| Crystal | Space group | Case | Theory | Remark | Result | lab value |
|---|---|---|---|---|---|---|
| 2H-barium manganite | P6₃/mmc | - | PBEsol | not the ground state | atomic volume 13.5 A^3/atom | volume 13.54 Å³/atom (diffraction) |
| ordered PtGe₀.₅Si₀.₅ | Pmc2₁ | +2% biaxial strain in the (001) plane, other dimensions held | PBE | - | density of states within about 0.2 eV of the Fermi energy 0.276 states/eV per atom; strain energy per atom 12.69 meV atom⁻¹; average in-plane stress (tensile positive) 6.017 GPa | - |
| AgInSn | Imm2 | - | PBEsol | - | length of lattice vector a 3.050 Å; cell parameter along the b axis 4.068 Å; lattice constant c 10.86 Å; density 8.410 g/cm3; mean nearest-neighbour (NN) spacing 3.025 Å | - |
| SnHfO₃ | R3̄ | -4.5% biaxial strain in the (0001) plane | optB88-vdW | - | atomic volume 16.9 A^3/atom | - |